Calculated properties

| Crystal | Space group | System | Functional | Result | lab value |
|---|---|---|---|---|---|
| RbBaSb | F-43m | - | DFT (r2SCAN) | bulk modulus 20 GPa | - |
| trigonal cobalt nickel silicide (CoNi₂Si₆) | P3̄m1, #164 | - | DFT (r2SCAN) | shear modulus 88 GPa; Young's modulus 228 GPa | - |
| Mn2SiO4 | Fd-3m | - | r²SCAN+U | volume 10 Å³/atom | Mn2SiO4 (Pnma): volume 11.62 Å³/atom (diffraction) |
| monoclinic calcium palladium oxide (Ca₃Pd₂O₆) | C2/c, #15 | - | DFT (r2SCAN) | density 5.14 g/cm³; energy above competing phases 40 meV/atom; cohesive energy 4.90 eV/atom | - |
| CdTe2 | Pa-3 | temperature: 300 | derived from AMSET without the carriers' screening of phonons (r²SCAN's bands fitted to HSE06's, with spin-orbit coupling), and from the phonons' Boltzmann equation (r²SCAN+rVV10) | peak figure of merit with electrons at 900 K for the lattice scaled from 300 K 2.28 | - |
| Co3Cm5NbO13 | P21 | - | r²SCAN+U | volume 13 Å³/atom | - |
| rhombohedral yttrium carbide (Y₃C₂) | R3̄m, #166 | - | DFT (r2SCAN) | highest vibration at Γ, without the longitudinal shift 545 cm⁻¹ | - |
| hexagonal TiAuAl intermetallic | P6₃/mmc, #194 | - | DFT (r2SCAN) | largest atomic moment 0.82 μB; lead of parallel spins over the best other order -15 meV per magnetic atom | - |
| tetragonal Ti₃WIr₄ intermetallic | I4/mmm, #139 | - | r²SCAN, intrinsic part, bands filled at 300 K | spin Hall conductivity in r2SCAN -121 ħ/e S/cm; spin Hall conductivity in r2SCAN with the spin along its own flow 51 ħ/e S/cm | - |
| cubic ordered Mg₀.₇₅Zn₀.₂₅S | P4̄3m, #215 | - | DFT (r2SCAN) | lattice thermal conductivity along a at 300 K by the Boltzmann equation in r2SCAN 17.72 W/(m K); lattice thermal conductivity along b at 300 K by the Boltzmann equation in r2SCAN 17.72 W/(m K); lattice thermal conductivity along c at 300 K by the Boltzmann equation in r2SCAN 17.72 W/(m K); free path beyond which half of the heat is carried at 300 K by the Boltzmann equation in r2SCAN 70.3 nm; mean lattice thermal conductivity with one isotope of each element at 300 K by the Boltzmann equation in r2SCAN 18.65 W/(m K); share of the heat-carrying phonons' scattering that is by four-phonon collisions at 300 K by the Boltzmann equation in r2SCAN 9.0 % | - |
| MgIr2Se4 | Fd-3m | - | DFT (r2SCAN) | density 7.96 g/cm³; energy above competing phases 51 meV/atom; cohesive energy 4.36 eV/atom | - |
| MgTi5B4N4 | R-3m | - | DFT (r2SCAN) | volume 9 Å³/atom | - |
| hexagonal lithium bromide (LiBr) | P6₃/mmc, #194 | - | hybrid DFT (HSE06) | highest vibration at Γ, without the longitudinal shift, in HSE06 392 cm⁻¹; strength of the strongest infrared line in HSE06 465 km/mol per formula unit; strength per volume of all the infrared lines in HSE06 17.11 km/mol per Å³; share of the strongest infrared line in the strength of all, in HSE06 66 %; frequency of the strongest infrared line in HSE06 171 cm⁻¹ | LiBr (Fm-3m): highest zone-centre phonon 171 cm⁻¹ (film, 295 K, far-infrared transmission minimum) |
| (101) monoclinic Hg₃Te₂I₂ surface | C2, #5 | - | r²SCAN+rVV10 | surface energy 0.2 J/m2 | - |
| tetragonal Ta₁₃Nb₂ intermetallic | P4₂/mnm, #136 | (301) slab | DFT (r2SCAN) | surface energy 2.8 J/m2 | - |
| monoclinic iridium telluride (IrTe₃) | P2₁/c, #14 | - | r²SCAN+rVV10 | volume 28 Å³/atom | - |